HSEsol run on sphalerite-type CdSe finished: calculated smallest direct gap = 1.348 eV; vs lab value: band gap = 1.7 eV (sphalerite, 300 K, direct)
GGA-PBEsol run on Ca3MgPBiI2 (Pm) finished: calculated smallest direct gap = 0.447 eV
HLE17 run on sodium lithium rhodium chloride Na2LiRhCl6 (R3), +1.6% strain along [0001], no Poisson relaxation finished: calculated smallest direct gap = 2.333 eV
GGA-PBEsol run on CsKRb2Mg4P4 (I4mm), +2% biaxial (100) strain at constant perpendicular cell length finished: calculated smallest direct gap = 1.454 eV
HSEsol run on Ca2Al2S2Se3 (P-3m1) finished: calculated smallest direct gap = 2.033 eV
DD-r2SCANH run on rhombohedral Al4C3, +2% biaxial strain parallel to (10-10) finished: calculated smallest direct gap = 3.062 eV
evGW@r2SCAN run on InGaSTe2 (Cc), -1.5% biaxial (001) strain at constant perpendicular cell length finished: calculated smallest direct gap = 2.526 eV
DD-r2SCANH run on KAgSe (P4/nmm) finished: calculated smallest direct gap = 1.900 eV
AK13 run on ordered CdSe0.625Te0.375 (P3m1) finished: calculated smallest direct gap = 1.450 eV
r2SCAN+D3(BJ) run on magnesium thallium selenide MgTl2Se4 (R-3m), lattice fixed to that of MgIn2Se4 finished: calculated smallest direct gap = 0.275 eV
GGA-PBEsol run on BaZnOTe (P3m1) finished: calculated smallest direct gap = 1.899 eV
GW (G0W0@HSE06) run on zinc hafnium nitride ZnHfN2 (I-42d) finished: calculated smallest direct gap = 3.936 eV
HSE run on ceria (CeO2) (Fm-3m), -4.5% biaxial (110) strain at constant perpendicular cell length finished: calculated smallest direct gap = 4.034 eV; vs lab value: unstrained CeO2 (fluorite, Fm-3m): smallest direct gap = 3.37 eV (powder, diffuse reflectance)
HSE run on Ga3AlP3Sb (R3m) finished: calculated smallest direct gap = 0.673 eV, hole mass (harmonic mean over directions) = 0.205 m_e
MS2 run on scandium indium aluminum nitride ScInAl2N4 (P2/m), external pressure of 4 GPa finished: calculated smallest direct gap = 2.260 eV
RS-DDH run on indium sulfide In2S3 (C2/m) finished: calculated smallest direct gap = 1.927 eV; vs lab value: In2S3 (β, I41/amd): smallest direct gap = 2.03 eV (300 K, optical)
optB86b-vdW run on bismuth telluride BiTe2 (C2/m) finished: calculated smallest direct gap = 0.308 eV
GW (G0W0@HSE06) run on potassium rubidium sulfide KRbS (P4_2/mmc) finished: calculated smallest direct gap = 4.090 eV
DD-RSH-CAM run on MgCd4SSe4 (Imm2) finished: calculated smallest direct gap = 2.328 eV
ωB97X run on Ba2SeF2 (I4/mmm) finished: calculated smallest direct gap = 8.333 eV
HISS run on ilmenite ZnSnO3 finished: calculated smallest direct gap = 4.473 eV; vs lab value: band gap = 3.7 eV (powder, optical absorption)
GGA-PBEsol run on AgAlSiSe4 (I-4), +2% strain along [001], no Poisson relaxation finished: calculated smallest direct gap = 2.002 eV
HSE06+D3(BJ) run on tin selenide SnSe2 (R-3m) (remark: doubtful) finished: calculated smallest direct gap = 1.037 eV; vs lab value: SnSe2 (P-3m1): smallest direct gap = 1.62 eV (optical measurement)
HSE run on lanthanum zinc hafnium oxide La2ZnHfO6 (R-3) finished: calculated smallest direct gap = 6.096 eV, hole mass (harmonic mean over directions) = 0.962 m_e
MS-B86bl run on Pb3TeO4I2 (Amm2) finished: calculated smallest direct gap = 2.270 eV
DSH run on MgZnO2 (P-4m2), at 4.5 GPa finished: calculated smallest direct gap = 5.241 eV; vs lab value: MgZnO2 (alloy, P63mc): band gap = 4.5 eV (film)
HSE run on ordered Sc0.5Al0.5N (P4/mmm), +1.2% biaxial strain parallel to (001) finished: calculated smallest direct gap = 1.843 eV
HSE run on tin lead silicide Sn2PbSi5 (P-42m), uniaxially strained by -0.75% along [001] finished: calculated smallest direct gap = 0.475 eV, energy relative to the unstrained cell = 0.389 meV/atom, uniaxial stress, positive in tension = -0.639 GPa
HSE run on rubidium potassium rhenium oxide RbK2ReO4 (I-4), external pressure of 5 GPa finished: calculated smallest direct gap = 3.726 eV
DSH+SOC run on ordered LiCl0.75Br0.25 (Pm-3m), +1.2% biaxial strain parallel to (001) finished: calculated smallest direct gap = 8.835 eV
TASK run on RbCdIrBr4Cl2 (C2), +3.6% biaxial strain parallel to (100) finished: calculated smallest direct gap = 2.552 eV
PBE0-1/3 run on potassium sodium calcium hydride KNa2CaH5 (Immm) finished: calculated smallest direct gap = 5.593 eV